Calculated properties

At the DFT (r2SCAN) level, PdCoCrSrP$_3$ (Cmcm) shows a mean atomic volume of 17 Å^3/atom.

At the DFT (r2SCAN) level, WNiB (P-62m) shows a mean atomic volume of 10 Å^3/atom.

According to DFT (r2SCAN), Zr$_3$O (P6$_3$22) has a mean atomic volume of 18 Å^3/atom. As measured, Zr3O (R-3c) has a volume of 17.83 Å³/atom (diffraction).

At the DFT-PBEsol level, Cd$_2$Cr$_2$C (P$\bar{3}$m1) shows a mean atomic volume of 14 Å^3/atom.

According to DFT (r2SCAN), Ho4Ga2AlSi2 (Cmcm) has a mean atomic volume of 21 Å^3/atom.

At the r2SCAN+U level, CuNiHfO4 (P1) shows a mean atomic volume of 11 Å^3/atom.

According to r2SCANh, NaCaSb (F-43m) has a mean atomic volume of 33 Å^3/atom.

At the DFT (r2SCAN) level, Mn$_2$TiZrGe$_2$ (P$\bar{6}$2m) shows a mean atomic volume of 16 Å^3/atom.

According to r2SCAN+rVV10, BeAu$_5$VSb$_3$ (Pmm2) has a mean atomic volume of 19 Å^3/atom.

At the r2SCAN+rVV10 level, AlSCl7 (Pc) shows a mean atomic volume of 27 Å^3/atom.

At the DFT (r2SCAN) level, Nb$_5$Si$_2$ (P4/mbm) shows a mean atomic volume of 17 Å^3/atom.

At the r2SCAN+rVV10 level, Mg$_3$BiO$_5$ (P$\bar{1}$) shows a mean atomic volume of 11 Å^3/atom.

At the r2SCAN+rVV10 level, Hg$_2$PoTe (Cmmm) shows a mean atomic volume of 38 Å^3/atom.

At the r2SCAN+rVV10 level, Ag$_2$CuP (P1) shows a mean atomic volume of 16 Å^3/atom.

According to r2SCAN+rVV10, SnTl$_2$S$_3$ (Pnma) has a mean atomic volume of 28 Å^3/atom. As measured, SnTl2S3 (C2/m) has a volume of 27.15 Å³/atom (diffraction).

According to r2SCAN+rVV10, TiNiTe$_2$ (P$\bar{3}$m1) has a mean atomic volume of 20 Å^3/atom.

At the r2SCAN+rVV10 level, WMg$_3$P$_4$ (P1) shows a mean atomic volume of 18 Å^3/atom.

At the r2SCAN+U level, RuFeY$_2$O$_7$ (Imma) shows a mean atomic volume of 12 Å^3/atom.

According to DFT (r2SCAN), BaLaTaVO6 (P1) has a mean atomic volume of 13 Å^3/atom.

According to r2SCAN+rVV10, AuMgSb (F$\bar{4}$3m) has a mean atomic volume of 22 Å^3/atom.

According to DFT (r2SCAN), Ir$_5$Ta$_3$Sc$_2$ (Pmma) has a mean atomic volume of 16 Å^3/atom.

At the r2SCAN+U level, SrFe2O3(O2) (Amm2) shows a mean atomic volume of 13 Å^3/atom.

At the r2SCAN+rVV10 level, LaMg3InAs4 (P3m1) shows a mean atomic volume of 26 Å^3/atom.

According to DFT (r2SCAN), Ga$_2$Sc$_3$LiH$_4$ (P4/mmm) has a mean atomic volume of 12 Å^3/atom.

According to r2SCAN+rVV10, Y2NbS5 (P1) has a mean atomic volume of 20 Å^3/atom.

According to DFT (r2SCAN), Ir$_5$SrGe$_3$ (Pnma) has a mean atomic volume of 16 Å^3/atom.

At the r2SCAN+rVV10 level, Sc$_2$SbS$_5$ (C2/m) shows a mean atomic volume of 23 Å^3/atom.

At the r2SCAN+U level, LaCu2O4 (C2/c) shows a mean atomic volume of 12 Å^3/atom.

At the DFT (r2SCAN) level, V3CoNi2Si3 (Pnma) shows a mean atomic volume of 12 Å^3/atom.

According to DFT (r2SCAN), Fe$_2$Se$_3$ (P$\bar{3}$m1) has a mean atomic volume of 21 Å^3/atom.

According to r2SCAN+U, FeVO3 (P-1) has a mean atomic volume of 11 Å^3/atom.

At the DFT (r2SCAN) level, PtPdFe (P4mm) shows a mean atomic volume of 14 Å^3/atom.